First-principles data

- SiO2 in #92, at 4 GPa: PBE atomic volume 12.7 Å3/atom; vs measured: SiO2 (P41212) at ambient pressure: volume = 14.11 Å³/atom (10 K, diffraction)
- PbCd2SeTe2 in #44, at 6 GPa: PBEsol calculated lowest direct band-gap energy E_dir 1.256 eV
- KF in Fm-3m: PBE Voigt–Reuss–Hill shear modulus 17.08 GPa, Young's modulus (Voigt–Reuss–Hill average) 42.88 GPa, elastic constant C11 59.82 GPa, elastic constant C12 13.96 GPa, elastic constant C44 14.00 GPa; vs measured: shear modulus = 16 GPa, Young's modulus = 41 GPa, C11 = 65.6 GPa (NaCl type, single crystal, 298 K), C12 = 14.9 GPa (rock salt, single crystal), C44 = 12.32 GPa (single crystal, 300 K)
- SrSbSe2F in #129, +2.4% biaxial strain in the (001) plane: PBE+D3(BJ) ε_zz (z normal to the (001) plane) -2.208 %
- ZrMo3C2N2 in #164, +1% biaxial strain in the (11-20) plane: LDA calculated energy band gap 0.00 eV
- beta-Si3N4, at 5 GPa: GFN1-xTB (tight binding) (remark: without LO-TO splitting) highest phonon wavenumber at q = 0 (without LO–TO splitting) 882 cm^-1; vs measured: Si3N4 (P63/m) at ambient pressure: highest zone-centre phonon = 1047 cm⁻¹ (Raman)
- Fe2Co4InPb in #166: SevenNet-0 (machine-learned potential) elastic constant C44 28.87 GPa, polycrystalline Poisson's ratio ν (Hill average) 0.406, polycrystalline P-wave velocity 4.702 km s⁻¹, S-wave velocity of the polycrystalline material 1.868 km s⁻¹, elastic-constant Debye temperature T_D 264.0 K
- Al3AsSb2 in Imm2, +2.4% biaxial strain in the (001) plane: LDA frequency of the lowest Γ-point optical mode (negative values denote imaginary frequencies) 66.38 cm^-1
- SnGeSb4Se8 in #10: revPBE D(E) averaged from about 0.4 eV below to about 0.4 eV above E_F 0.464 states/eV per atom
- Au in #225: LAK atomic volume 19.3 Å3/atom; vs measured: volume = 16.96 Å³/atom (diffraction)
- Ta2W in Fmmm, -0.75% uniaxial strain along [100]: EAM (force field) elastic strain energy 0.562 meV per atom, uniaxial normal stress (compression negative) -1.396 GPa
- Cs6OCl4 in #167, +2% uniaxial strain along [0001]: PBEsol (remark: doubtful) hole conductivity effective mass (directional harmonic mean) 5.374 m_0
- ordered GaTe0.25Se0.75 in #164, P-3m1 order with 0% unlike pairs: HSE06@PBE calculated energy band gap 1.18 eV
- V2Al5Ge5 in #63: PBE largest atomic spin magnetic moment 0.000 μB
- ordered ZnS0.5Se0.5 in #156, +2% biaxial strain in the (0001) plane, other dimensions held: PBEsol hole conductivity effective mass (directional harmonic mean) 0.326 m_0, elastic strain energy 6.878 meV per atom, direction-averaged in-plane stress σ_ip (positive for tension) 3.165 GPa
- Mn3PdFe3 in R3: PBEsol (remark: doubtful) atomic volume 10.8 Å3/atom
- AgPdCuBi in P3m1: PBEsol D(E) averaged from about 0.2 eV below to about 0.2 eV above E_F 0.374 states/eV per atom, Fermi-surface average of v_F 7.561 10⁵ m/s
- HfNbO4 in #115, +3.6% uniaxial strain along [001]: PBEsol cell parameter a 3.528 Å, c-axis lattice parameter 5.219 Å, volumetric mass density 8.573 g/cm³, mean nearest-neighbour (NN) spacing 2.033 Å, shortest O nearest-neighbour distance 2.022 Å, longest O–neighbour distance in the first coordination sphere 2.651 Å
- ZrSiC2 in #156: r2SCAN volumetric mass density 4.453 g/cm³, mean nearest-neighbour (NN) spacing 1.982 Å, cell parameter a 3.335 Å, c-axis lattice parameter 22.19 Å, average nearest-neighbor distance at the 4-coordinate Zr site 2.144 Å
- In2GaAlO6 in #8: PBEsol cell parameter a 12.13 Å, lattice parameter b 3.127 Å, c-axis lattice parameter 6.399 Å, volumetric mass density 6.018 g/cm³, mean nearest-neighbour (NN) spacing 1.936 Å, cell angle beta (conventional cell) 106.2 deg
- NaCrSe2 in #12, at 2 GPa: PBE (remark: not the ground state) total magnetic moment per atom 0.00 Bohr magnetons per atom; vs measured: NaCrSe2 (R-3m) at ambient pressure: saturation moment per atom = 0.75 μB (single crystal, in a saturating field, 2 K, SQUID magnetometry)
- Li2NbTaO6 in #146: PBE0@PBE calculated lowest direct band-gap energy E_dir 6.754 eV
- Ba2RuSnO6 in P4/mmm: MACE-MPA-0 (machine-learned potential) Voigt–Reuss–Hill shear modulus 74.02 GPa, Young's modulus (Voigt–Reuss–Hill average) 189.1 GPa, polycrystalline Poisson's ratio ν (Hill average) 0.278, polycrystalline P-wave velocity 5.883 km s⁻¹, S-wave velocity of the polycrystalline material 3.264 km s⁻¹, elastic-constant Debye temperature T_D 447.9 K
- AgBiSeTe in R3m, +2.4% biaxial strain in the (11-20) plane, other dimensions held: HSE06@PBE calculated energy band gap 1.17 eV